GdCoSi (P4/nmm): theory against experiment

Lattice constant c: calculated: PBEsol 6.729 Å | experiment: 6.746 Å (powder X-ray diffraction)
Lattice constant a: calculated: PBEsol 3.901 Å | experiment: 3.975 Å (powder X-ray diffraction)